Calculated properties

BiSb3S2Te4 in Cm, Pb(Sb) (site 3 of 3), 1-in-9 replacement by vdW-DF-cx (remark: doubtful: it includes the strain energy of another functional's geometry) -> ΔE_sub -0.62 eV
ordered In0.5Ga0.5S in R3m, 2D form, thickness 1 layer by PBE+D3(BJ) (remark: doubtful) -> E_vac − E_VBM 6.55 eV
ordered PbS0.5Se0.5 in R-3m by rev-vdW-DF2 -> formation energy per atom -0.64 eV per atom
Ti2HfCN2 in Immm by PET-MAD-S 1.6 (machine-learned potential) -> modulus of rigidity (Hill average) 164.4 GPa, E_VRH 403.2 GPa, polycrystalline Poisson's ratio ν (Hill average) 0.226, polycrystalline longitudinal elastic wave velocity vl 7.499 km s⁻¹, shear sound speed (polycrystalline) 4.461 km s⁻¹, θD from the mean sound velocity 671.0 K
ordered Ge0.5Si2.5N4 in I-4 by DFT-PBE -> theoretical largest spacing between adjacent energy levels near the Fermi level 3.694 eV, theoretical electronic gap between occupied and empty levels 3.694 eV
TaVO5 in P2/m by r²SCAN+D3(BJ) (remark: doubtful: it relaxed to a cell whose proportions differ from the given one's by over 8%) -> atomic volume 14.6 Å³ per atom; vs lab value: TaVO5 (Pnma): volume = 16.19 Å³/atom (diffraction)
W2MoGeSi5 in Cm, Vac(Si)⁰ (next to 1 Mo, 5 Si and 4 W), 27-atom supercell by DFT (r2SCAN) -> density of electronic states g(E) within roughly 0.4 eV on either side of the Fermi level 0.350 states/eV per atom
PdNiSi2 in Pmn21, (010) slab, 10.7 Å slab by DFT (r2SCAN) -> density of electronic states g(E) within roughly 0.2 eV on either side of the Fermi level 0.296 states/eV per atom
MnP-type PtGe in Pnma, (010) surface, 5.5 Å film by DFT-PBEsol -> surface energy per unit area 1.39 J/m²
ordered Mg0.5Zn0.5S0.5Se0.5 in P3m1, (11-20) slab, 6.1 Å slab by DFT (LDA) -> surface energy per unit area 0.52 J/m²
Ge2Sb2Se5 in P-3m1 by DFT (LDA) (remark: doubtful: the gap is so narrow that the bands may be crossed or inverted) -> theoretical direct band gap 0.142 eV
InGaAlSb3 in P3m1 by PET-OMat-S (machine-learned potential) -> modulus of rigidity (Hill average) 22.53 GPa, E_VRH 57.40 GPa, elastic constant C11 75.15 GPa, elastic constant C12 27.26 GPa, elastic constant C13 22.80 GPa, elastic constant C33 84.81 GPa
Cd2Mg3ZnO6 in P1 by DFT-PBEsol -> theoretical VBM–CBM gap 1.27 eV
AuGa in Pnma, (010) slab, 7.5 Å slab by RPBE (remark: doubtful: it includes the strain energy of another functional's geometry) -> surface energy per unit area 0.61 J/m²
TaWN2 in P-6m2 by WC+SOC -> density of electronic states g(E) within roughly 0.4 eV on either side of the Fermi level 0.387 states/eV per atom
2H-TaS2, 2D form, 2 monolayers by WC -> theoretical VBM–CBM gap 0.00 eV
TiVP2Te6 in C2, sheet, 1 layer by rVV10 -> cleaving energy 0.40 J/m²
ordered Ge0.25Si0.75 in Cmcm, (110) slab, H-terminated 6.3 Å slab by HSE06@PBE -> theoretical direct band gap 2.075 eV
TiPtNiAl3 in Amm2, (010) slab, 7.8 Å slab by DFT (r2SCAN) (remark: doubtful: it includes the strain energy of another functional's geometry) -> surface energy per unit area 1.81 J/m²
ordered Sc0.6In0.4N in I4/mmm, (110) slab, 9.1 Å slab by DFT-PBE -> E_vac − E_VBM 4.15 eV
ordered Sn0.5Ge0.25Si0.25O2 in C2, Sb(Sn), 1-in-4 replacement by DFT-PBEsol -> net spin magnetization integrated over the cell 1 Bohr magnetons, largest local magnetic moment (spin contribution) 0.213 Bohr magnetons
ordered Sc0.8In0.2N in C2/m, (100) slab, 4.6 Å slab by r²SCAN+D3(BJ) -> surface energy per unit area 3.85 J/m²
KNaTaAsO6 in F-43m by hybrid DFT (HSE06) (remark: doubtful: it includes the strain energy of another functional's geometry) -> enthalpy of mixing ΔH_mix from the R-3 end members Na2TaAsO6 and K2TaAsO6 8.389 meV per atom
CsCl-type PdCu, (110) slab, 10.5 Å slab by DFT-PBEsol (remark: doubtful) -> density of electronic states g(E) within roughly 0.2 eV on either side of the Fermi level 0.752 states/eV per atom
LaYO3 in R32, neutral La-on-Y antisite, 40-atom cell by DFT (r2SCAN) -> mean outward displacement of first-shell atoms from the defect site 0.099 Å, displacement d_max of the most displaced host atom 0.165 Å
AlInO3 in P63/mmc, (10-10) surface, 8.5 Å film by DFT (r2SCAN) -> surface energy per unit area 1.14 J/m²
WTa2 in Fmmm, (010) slab, 4.6 Å slab by DFT-PBEsol -> surface energy per unit area 2.92 J/m²
TaNbVN3 in P3m1 by PET-OMAD-S (machine-learned potential) -> formation energy per atom -1.33 eV per atom
ordered Ta0.75Nb0.25W in Pmmm by PET-OMat-S (machine-learned potential) -> modulus of rigidity (Hill average) 70.12 GPa, E_VRH 191.1 GPa, highest Gamma-point phonon wavenumber of the calculated cell 229.2 1/cm, enthalpy of mixing ΔH_mix from the Pmmm end members Ta3W5 and Ta3Nb5 -3.139 meV per atom, polycrystalline Poisson's ratio ν (Hill average) 0.362, polycrystalline longitudinal elastic wave velocity vl 4.421 km s⁻¹
Ru4Ge3Si in R3, neutral Ge-on-Si antisite, 32-atom cell by DFT (r2SCAN) -> mean outward displacement of first-shell atoms from the defect site 0.044 Å, displacement d_max of the most displaced host atom 0.060 Å
Ag by DFT-PBE -> density of electronic states g(E) within roughly 0.4 eV on either side of the Fermi level 0.290 states/eV per atom, directionally averaged bare plasma frequency 8.977 eV, direction-averaged resistivity scaling figure of merit (ρ0λ) 8.674 10⁻¹⁶ Ω m²; vs lab value: plasma energy = 9.1 eV (Drude, interband term separate)
Nb2Cr2CN in P4mm, (110) slab, 8.6 Å slab by DFT (r2SCAN) -> mean NN distance 2.043 Å, slab thickness d between the centres of the outermost atoms 6.873 Å, shortest interatomic distance 1.970 Å